Computed values

Nb3SnGe5 (C2) | PBEsol+DMFT | largest lasting moment of a d shell in the paramagnet 0.077 μB | largest instantaneous moment of a d shell 1.740 μB | mass enhancement of the quasiparticles 1.083
Ag3PS4 (I-42m), -3% biaxial strain in the (001) plane | DFT (PBEsol) | volume 20.5 Å³ per atom [experiment: unstrained Ag3PS4 (Pmn21): volume = 21.32 Å³/atom (diffraction)]